[the RPA on the volume (on r2SCAN's orbitals)] orthorhombic Th2Al2C3 in Pnnm, #58: volume in the random-phase approximation = 15.78 Å3/atom
[r²SCAN] tetragonal TaPt3 in P4/mmm, #123, no spin: mean atomic volume = 15.6 Å3/atom [experiment: TaPt3 (Pmmn): volume = 15.39 Å³/atom (diffraction)]
[r²SCAN] Cu2TcI6 in P21/c: bulk elastic modulus = 8 GPa
[HSE06] rhombohedral Cr2S3 in R-3: theoretical Eg^dir = 1.40 eV [experiment: band gap = 0.98 eV (powder, UV-Vis absorption)]
[r²SCAN] orthorhombic La2OsB10 in Pbam, #55: density = 6.71 g/cm3, energy relative to competing phases = -4 meV per atom, cohesive energy of the solid = 6.58 eV/atom, electronic density of states at the Fermi level N(EF) = 0.09 per eV per atom
[vdW-DF-cx] orthorhombic ScAsTe in Pnma, #62: total magnetic moment per atom = 0.00 μB per atom
[r2SCAN+rVV10] monoclinic BaSn2Cl6 in C2/m, #12: density = 3.63 g/cm3, energy relative to competing phases = 49 meV per atom, cohesive energy of the solid = 3.67 eV/atom
[derived from G0W0 from HSE06] monoclinic CdBe2Se3 in Cc, #9: Eg(G0W0) − Eg(HSE06) = 0.65 eV
[r²SCAN] orthorhombic ordered Sr0.5Ca0.5TiO3 in Cmcm, #63: density = 4.59 g/cm3, energy relative to competing phases = 15 meV per atom, cohesive energy of the solid = 6.46 eV/atom
[HSE06] trigonal ZnPdTeO6 in P-31c, #163: theoretical VBM–CBM gap = 3.26 eV
[r²SCAN] hexagonal HfTa2B6(10-12) slab in P6/mmm, #191: specific surface energy = 2.53 J/m²
[r²SCAN] hexagonal Pr5Co19B6 in P6/mmm, #191: energy of the lowest non-altermagnetic order relative to the lowest altermagnetic order = -91.4 meV per magnetic atom
[HSE06] TeF4 in P212121: theoretical Eg^dir = 5.88 eV
[r2SCAN+rVV10] orthorhombic MgGa2GeN4 in Pmn2_1, #31: total magnetic moment per atom = 0.00 μB per atom
[r2SCAN+U] FeO in I4/mmm: mean atomic volume = 10.4 Å3/atom [experiment: FeO (R-3m): volume = 10.07 Å³/atom (8 K, diffraction)]
[the RPA on formation and cohesion (on r2SCAN's orbitals)] B2O3-II: cohesive energy in the random-phase approximation = 6.29 eV/atom, ACFDT-RPA formation energy = -2.58 eV/atom [experiment: B2O3 (hexagonal, P3121): formation enthalpy = -1272 kJ/mol, or -2.637 eV/atom; B2O3 (phase not stated): cohesive energy = 3145.7 kJ/mol (298 K, enthalpy of atomisation at 298.15 K)]
[r2SCAN+rVV10] tetragonal Li2BaGeSe4 in I-42m, #121: ΔEf = -1.34 eV/atom
[r²SCAN] cubic Fe7Al in Fm-3m, #225: density = 7.12 g/cm3, energy relative to competing phases = 80 meV per atom, cohesive energy of the solid = 4.55 eV/atom, electronic density of states at the Fermi level N(EF) = 0.61 per eV per atom
[r²SCAN] orthorhombic Gd3GaO6 in Cmc2_1, #36: density = 7.64 g/cm3, energy relative to competing phases = -8 meV per atom, cohesive energy of the solid = 6.53 eV/atom
[r²SCAN] tetragonal Cd2MnTe3(116) slab in I-4m2, #119: specific surface energy = 0.31 J/m²
[r²SCAN] hexagonal TiWP2 in P-6m2, #187: ΔEf = -0.86 eV/atom
[the RPA on the spins' coupling (on r2SCAN+U's orbitals)] orthorhombic BaNd2NiO5 in Immm, #71: E_AFM − EFM (RPA) = -52 meV per magnetic atom, RPA superexchange coupling across one anion = -26.0 meV
[r2SCAN+rVV10] In4AsP3 in Amm2: bulk elastic modulus = 68 GPa
[r2SCANh] anti-K2NiF4-type Ca4As2O: theoretical VBM–CBM gap = 2.08 eV